Simulation summary

Calculations on a neutral native Se interstitial (Se_i) in Y8Si3Te3Se (R-3m) (30-atom cell, from the pure elements) with r²SCAN+D3(BJ) yield a formation energy of -5.27 eV.

Calculations on a neutral Au monovacancy (V_Au) in PtAu4 (I4/m) (30-atom cell, Pt-rich) with SevenNet-l3i5 (machine-learned potential) yield a formation energy of 0.65 eV.

Calculations on a substitutional Ga impurity at the In site (Ga_In) in WPt6In (P4/mmm) (1 in 4) with HSE06 yield a density of states within about 0.4 eV of the Fermi level of 0.475 states/eV per atom.

Calculations on the (100) surface of MgHg2Zn2Te5 (I-4m2) (6.7 Å film) with r2SCAN yield an electron affinity of 3.97 eV.

With r2SCAN, we obtain for a substitutional Se impurity at the Cl site (Se_Cl) in a sheet of ZrBrCl (12.5% Se) a net spin moment of the cell of 1 μB and a largest spin moment on one atom of 0.532 μB.

Calculations on the (100) surface of Au2ZnAl2 (Pmmn) (10.7 Å film) with LDA yield a calculated band gap of 0.00 eV.

Experimentally, LaSO (Cmce) has an optical gap of 2.56 eV (the onset of absorption within the sulphur pairs, at an unstated temperature, by diffuse reflectance, on a powder). With HSE06@PBE, we obtain for the (110) face of LaSO (Cmce) (5.4 Å film) a calculated band gap of 3.24 eV.

With vdW-DF-cx, we obtain for Ag2Sn (I4/mmm) a density of states within about 0.2 eV of the Fermi level of 0.328 states/eV per atom.

Calculations on P substituting for Se (site 1 of 5) in TaW3Se5Te3 (P3m1) (1 in 15) with r²SCAN+rVV10 yield a lattice constant a of 3.428 Å, a lattice constant c of 26.71 Å, a mean distance from the doped site to its 3 nearest neighbours of 2.402 Å and a change in volume per atom of -0.688 %.

Calculations on Y2ScZr3N6 (C2/m) with r²SCAN+D3(BJ) yield a density of states within about 0.4 eV of the Fermi level of 0.221 states/eV per atom.

Calculations on a substitutional Pt impurity at the Ni site (Pt_Ni) in Ru2NiCuAl4 (Cm) (1 in 4) with HSE06 yield a density of states within about 0.4 eV of the Fermi level of 0.225 states/eV per atom.

Calculations on Mn4Al3 (I4/mmm) with PBEsol yield a formation energy of -0.23 eV per atom.

With r²SCAN+SOC, we obtain for Mg7CdGe4O16 (C2221) (middle pair) (remark: doubtful: it includes the strain energy of another functional's geometry) an interaction energy of the pair (negative for attraction) of -0.179 eV.

Calculations on the (11-20) surface of Cd2Zn2Se3Te (R3m) (4.2 Å film) with PBEsol yield an ionization potential of 5.65 eV.

With HSE06, we obtain for the (110) face of Zr3RuO (Cmcm) (9.4 Å film) (remark: doubtful: it includes the strain energy of another functional's geometry) a surface energy of 2.02 J/m².

With DD-RSH-CAM, we obtain for CaAl2O4 (P21/m) a calculated widest gap near the Fermi level of 8.979 eV and a calculated gap between filled and empty levels of 8.979 eV.

Calculations on HfS3 (P21/m) with PET-MAD-S 1.6+D3(BJ) (machine-learned potential) yield a bulk modulus of 40 GPa.

Calculations on a neutral Ir monovacancy (V_Ir) in LaIr3Zn2 (P6/mmm) (36-atom cell) with N12 yield a density of states within about 0.4 eV of the Fermi level of 0.759 states/eV per atom.

With r²SCAN+SOC, we obtain for a neutral Nb monovacancy (V_Nb) (site 3 of 3) in ordered Ta0.125Nb0.875 (I4/mmm) (32-atom cell, Ta-rich) (remark: doubtful: it includes the strain energy of another functional's geometry) a formation energy of 3.04 eV.

Calculations on a substitutional Pb impurity at the Tl site (Pb_Tl) in Rb2NaTlF6 (Fm-3m) (1 in 4) with r2SCAN yield a substitution energy of -0.26 eV.

With rMS-RPBEl, we obtain for neutral H in an interstitial position (H_i) in Mg14YSn (P-6m2) (32-atom cell) a density of states within about 0.4 eV of the Fermi level of 0.471 states/eV per atom.

Calculations on Sc3Ti3FeSb2 (P-62m) with TPSS yield a formation energy of -0.54 eV per atom.

With vdW-DF-cx, we obtain for the (110) surface of Pt4Ag (C2/m) (7.8 Å film) a work function of 5.29 eV.

With PBEsol, we obtain for MoIrCo3Ni3 (P-4m2) a lattice constant a of 3.563 Å and a lattice constant c of 7.138 Å.

With DD-r²SCANH, we obtain for LiRhSe2 (P-3m1) a calculated widest gap near the Fermi level of 1.085 eV and a calculated gap between filled and empty levels of 1.085 eV.

With r2SCAN, we obtain for HfTaGaC (P-3m1) a density of states within about 0.4 eV of the Fermi level of 0.302 states/eV per atom.

Calculations on a substitutional Se impurity at the S site (Se_S) in Ti7As2S2 (Imm2) (1 in 6) with r²SCAN+rVV10 yield a substitution energy of 0.99 eV.

Calculations on a neutral In monovacancy (V_In) (9-fold site) in PtIn5 (I4/mcm) (24-atom cell) with HSE06 (remark: doubtful) yield a density of states within about 0.4 eV of the Fermi level of 0.291 states/eV per atom.

With BEEF-vdW, we obtain for the (110) face of Sr4Cu2Al3 (C2/m) (11.7 Å film) (remark: doubtful: it includes the strain energy of another functional's geometry) a surface energy of 0.73 J/m².

Calculations on CrNiN2 (I-42d) with SevenNet-l3i5 (machine-learned potential) yield an elastic constant C44 of 31.06 GPa, a Poisson's ratio (Hill average) of 0.405, a longitudinal speed of sound in a polycrystal of 5.504 km/s, a transverse speed of sound in a polycrystal of 2.198 km/s and an elastic Debye temperature of 341.6 K.

Calculations on neutral O in an interstitial position (O_i) in TaMo (P4/nmm) (32-atom cell) with mBEEF yield a density of states within about 0.4 eV of the Fermi level of 0.631 states/eV per atom.

With PBEsol, we obtain for a substitutional Cd impurity at the Pb site (Cd_Pb) in Ba3ScPb2O9 (P-3m1) (1 in 4) a density of states within about 0.4 eV of the Fermi level of 0.712 states/eV per atom.